With r2SCAN+rVV10, we obtain for Cs3AgCl4 (P-4m2) an average volume per atom of 32.0 Å3/atom.

Calculations on trigonal Sr4Ta2O9 (P-3m1) with r2SCAN yield an enthalpy of formation of -3.21 eV per atom.

With PBE, we obtain for orthorhombic Ba2ZnSb2 (Ibam) an average volume per atom of 36.5 Å3/atom. Experimentally, Ba2ZnSb2 (Ibam) has a volume of 35.37 Å³/atom (200 K, diffraction).

With r2SCAN, we obtain for cubic Sc4Pt7Ga6 (Im-3m) an average volume per atom of 16.4 Å3/atom.

Calculations on ZrSeS2 (P21/m) with HSE06 yield a computed minimum direct energy gap of 1.77 eV.

With r2SCAN, we obtain for Ce2Ru9Zn8 (R-3m) an enthalpy of formation of -0.09 eV per atom.

With PBE, we obtain for monoclinic dipotassium hexaiodorhenate (P2_1/c) an average volume per atom of 42.5 Å3/atom. In the lab, K2ReI6 (Pc) shows a volume of 38.75 Å³/atom (295 K, diffraction).

Calculations on rhombohedral Hg2RhTaO6 (R32) with r2SCAN yield an enthalpy of formation of -1.40 eV per atom.